Computed values

| Crystal | Symmetry | Case | lab value | Method | Result |
|---|---|---|---|---|---|
| KCl (muriate of potash) | F-43m | - | - | PET-OMAD-S (machine-learned potential) | energy relative to the rocksalt structure 113.9 meV/atom |
| AlO3V | R32 | - | - | GGA-PBEsol | lattice constant a 4.919 Å; lattice constant c 13.20 Å; density 4.538 g/cm³; mean distance to the nearest neighbour 1.915 Å |
| GePb5Sn2 | P3m1 | -1.5% uniaxial strain along [0001] | - | PET-OMat-S (machine-learned potential) | volume 38.9 Å³ per atom |
| half-Heusler CoNbSn | - | -1.5% biaxial strain in the (001) plane | unstrained CoNbSn (F-43m): volume 17.53 Å³/atom (diffraction) | GGA-PBEsol | volume 16.7 Å³ per atom |
| BN (boron nitride) | Fmm2 | +1.2% uniaxial strain along [100] | - | LDA | mean electron effective mass 0.47 electron masses |
| cubic caesium silver indium chloride | - | - | volume 28.68 Å³/atom (213 K, diffraction) | revPBE+D3(BJ) | volume 29.7 Å³ per atom |
| Hf2Se6Zr | - | sheet, +3% biaxial strain in its plane | - | GLLB-SC | calculated smallest direct gap 2.324 eV |
| Pd3In | Pm-3m | - | - | r²SCAN | longitudinal speed of sound in a polycrystal 4.384 km/s; transverse speed of sound in a polycrystal 1.935 km/s; elastic Debye temperature 258.1 K |
| TiSn3S8 | R-3m | on the lattice of ZrSn3S8 | - | GGA-PBEsol | hole mass (harmonic mean over directions) 0.988 m_e |
| CdPbSSe | Pmm2 | - | - | PET-MAD-S 1.6 (machine-learned potential) | formation energy -0.58 eV per atom |
| 6H-carborundum | - | started as P63mc (form 2) | - | GGA-PBEsol | energy relative to the P3m1 structure -0.15 meV/atom |
| Mo2Se8SnTi | C2/m | - | - | r²SCAN | calculated band gap 0.00 eV |